Simulation summary

revTPSS run on orthorhombic Cs2PdHgI3Cl3 [Fmm2] (remark: doubtful: it includes the strain energy of another functional's geometry) finished: energy of formation = -1.02 eV/atom
PET-OMAD-S (machine-learned potential) run on monoclinic Sc4AlGaN6 [Cm] finished: energy of formation = -1.60 eV/atom
PET-OMAD-S+D3(BJ) (machine-learned potential) run on beta-GaS [P63/mmc] finished: energy of formation = -0.74 eV/atom; vs measured: formation enthalpy = -209.3 kJ/mol (298 K)
GGA-PBEsol run on rhombohedral GaInO3 [R-3] finished: energy of formation = -1.79 eV/atom
PBE+D4 run on rock-salt LaSe (remark: doubtful: it includes the strain energy of another functional's geometry) finished: energy of formation = -2.01 eV/atom; vs measured: formation enthalpy = -2.065 eV/atom (298.15 K, derived from measured atomisation enthalpy, Knudsen effusion mass spectrometry)
DFT-LDA run on rhombohedral GeSb2Se2Te2 [R3m] (remark: doubtful: it includes the strain energy of another functional's geometry) finished: energy of formation = -0.12 eV/atom
SCAN run on rhombohedral HgZrS3 [R-3c] finished: energy of formation = -1.05 eV/atom
GGA-PBE run on orthorhombic GeSiO4 [Pmmm] finished: energy of formation = -2.07 eV/atom
PW91 run on orthorhombic Nb4Zn3Al6Si3 [Pmm2] (remark: doubtful: it includes the strain energy of another functional's geometry) finished: energy of formation = -0.32 eV/atom
PET-OMat-S (machine-learned potential) run on monoclinic CuFeCl4 [C2/m] (remark: doubtful: it includes the strain energy of another functional's geometry) finished: energy of formation = -0.81 eV/atom
rSCAN run on trigonal CuZnO2 [P3m1] (remark: doubtful: it includes the strain energy of another functional's geometry) finished: energy of formation = -1.07 eV/atom
GGA-PBEsol run on rhombohedral YTaMo3W [R3m] finished: energy of formation = 0.10 eV/atom
SevenNet-0 (machine-learned potential) run on InGa3S4, 2D sheet finished: energy of formation = -0.61 eV/atom
GGA-PBE run on monoclinic Ga4AlP3Sb2 [Cm] finished: energy of formation = -0.30 eV/atom
GGA-PBE run on HfSiO4 [I41md] (remark: doubtful: it includes the strain energy of another functional's geometry) finished: energy of formation = -2.86 eV/atom; vs measured: HfSiO4 (I41/amd): formation enthalpy = -2050 kJ/mol (powder, 298 K, drop solution calorimetry)
PET-OMAD-S (machine-learned potential) run on trigonal Mg2ZnCd3SSe5 [P3m1] finished: energy of formation = -0.79 eV/atom
PET-MAD-S 1.6 (machine-learned potential) run on hexagonal HfN [P6_3/mmc] finished: energy of formation = -1.90 eV/atom; vs measured: HfN (cubic, Fm-3m): formation enthalpy = -369 kJ/mol, or -1.912 eV/atom (298 K)
r²SCAN run on orthorhombic MgZn4S4O [Imm2] finished: energy of formation = -1.27 eV/atom
PBE+D3(BJ) run on trigonal Ti3SnSe8 [P-3m1], 2D sheet, 1 monolayer finished: energy of formation = -0.76 eV/atom
vdW-DF-C09 run on monoclinic Pt3Te2Se4 [C2/m] (remark: doubtful: it includes the strain energy of another functional's geometry) finished: energy of formation = -0.30 eV/atom
GGA-PBEsol run on Sn2Pt2Se3S5, 2D sheet (remark: doubtful: it includes the strain energy of another functional's geometry) finished: energy of formation = -0.39 eV/atom
SevenNet-0+D3(BJ) (machine-learned potential) run on W2S3Se [Pmc21], sheet, 1 layer finished: energy of formation = -0.82 eV/atom
MACE-MPA-0 (machine-learned potential) run on rhombohedral Sn4S5Se3 [R3m] finished: energy of formation = -0.38 eV/atom
GGA-PBEsol run on Ga3P2As [Cm] finished: energy of formation = -0.37 eV/atom
vdW-DF2 run on In2HfSiO7 [Cm] finished: energy of formation = -2.51 eV/atom
DFT-LDA run on rhombohedral VTiCN [R3m] (remark: doubtful: it includes the strain energy of another functional's geometry) finished: energy of formation = -1.26 eV/atom
MACE-MPA-0 (machine-learned potential) run on GeSiS3O [P1] finished: energy of formation = -0.88 eV/atom
PET-OMat-S (machine-learned potential) run on trigonal HfSeTe [P3m1], 2D sheet, 1 monolayer (remark: doubtful: it includes the strain energy of another functional's geometry) finished: energy of formation = -1.08 eV/atom
r²SCAN run on trigonal Sn3CGe2 [P3m1] finished: energy of formation = 0.48 eV/atom
SevenNet-l3i5 (machine-learned potential) run on In2CO [P3m1] finished: energy of formation = -0.19 eV/atom
PBE+D3(BJ) run on Janus SnSSe [P3m1] finished: energy of formation = -0.44 eV/atom
DFT-LDA run on hexagonal TiCoGe [P-62m] finished: energy of formation = -0.69 eV/atom